{"compound": "PdPtF6", "space_group": "#148", "method": "r2SCAN meta-GGA", "calculated band gap [eV]": 1.5}
{"compound": "ZrNiGe", "space_group": "#62", "method": "HSE06 hybrid DFT", "calculated band gap [eV]": 0.0}
{"compound": "LaIrO3", "space_group": "#62", "method": "HSE06 hybrid DFT", "calculated band gap [eV]": 2.3}
{"compound": "AlSi2C2N", "space_group": "#156", "method": "DD-r2SCANH", "calculated band gap [eV]": 2.2}
{"compound": "pyrite-type palladium diarsenide", "method": "r2SCAN meta-GGA", "calculated band gap [eV]": 0.0}
{"compound": "AgBiSnS3", "space_group": "#156", "method": "HSE06 hybrid DFT", "calculated band gap [eV]": 0.8}
{"compound": "trifluorosulfonium tetrafluoroborate", "space_group": "#198", "method": "rev-vdW-DF2", "calculated band gap [eV]": 5.5}
{"compound": "YCdSbTe", "space_group": "#156", "method": "HSE06 hybrid DFT", "calculated band gap [eV]": 1.1}
{"compound": "CaGe3Se4", "space_group": "R3", "method": "B3LYP", "calculated band gap [eV]": 2.4}
{"compound": "Mg4CuAg3Sb4", "space_group": "#121", "method": "r2SCAN meta-GGA", "calculated band gap [eV]": 0.0}
{"compound": "Gd7ScW12O48", "space_group": "#146", "method": "HSE06 hybrid DFT", "calculated band gap [eV]": 6.2}
{"compound": "KAsP2O7", "space_group": "#5", "method": "HSE06 hybrid DFT", "calculated band gap [eV]": 6.2}
{"compound": "Th(CN2)2", "space_group": "#70", "method": "HSE06 hybrid DFT", "calculated band gap [eV]": 4.5}
{"compound": "MgZnCl4", "space_group": "#10", "method": "HSE06 hybrid DFT", "calculated band gap [eV]": 5.9}
{"compound": "CuCdSnGeSiAs5", "space_group": "#1", "method": "HSE06 hybrid DFT", "calculated band gap [eV]": 0.7}
{"compound": "Ag2BiNi2V2O8(AsO4)", "space_group": "I41/acd", "method": "r2SCAN+U", "calculated band gap [eV]": 2.4}
{"compound": "ZnAl10O16", "space_group": "#160", "method": "HSE06 hybrid DFT", "calculated band gap [eV]": 6.4}
{"compound": "zinc-blende GeSi", "space_group": "F-43m", "measured": "Si0.5Ge0.5 (alloy, amorphous): optical gap 1.45 eV (film, hydrogenated a-Si,Ge:H, about 50 at.% Ge, glow discharge, Tauc plot)", "method": "r2SCAN+rVV10", "calculated band gap [eV]": 0.7}
{"compound": "Rb8In27Sb19", "space_group": "#146", "method": "r2SCAN+rVV10", "calculated band gap [eV]": 0.2}
{"compound": "Hf2Pt2InSb", "space_group": "#122", "method": "HSE06 hybrid DFT", "calculated band gap [eV]": 1.2}
{"compound": "B1 indium(III) nitride", "measured": "InN (P63mc): band gap 0.7 eV (300 K, direct)", "method": "HSE06 hybrid DFT", "calculated band gap [eV]": 1.0}
{"compound": "Ba3InN3", "space_group": "#176", "method": "r2SCAN meta-GGA", "calculated band gap [eV]": 0.5}
{"compound": "AgAlGe2As4", "space_group": "#82", "method": "HSE06 hybrid DFT", "calculated band gap [eV]": 0.6}
{"compound": "indium(II) sulfide", "space_group": "#194", "measured": "InS (orthorhombic, Pnnm): band gap 2.11 eV (single crystal, 10 K, optical absorption)", "method": "DD-r2SCANH with spin-orbit coupling", "calculated band gap [eV]": 2.0}